Calculated properties

scandium aluminate (ScAlO$_3$) (R3m, #160)
functional: SevenNet-0 (machine-learned potential)
volume: 11 Å³ per atom
expt.: ScAlO3 (Pnma): volume = 9.30 Å³/atom (diffraction)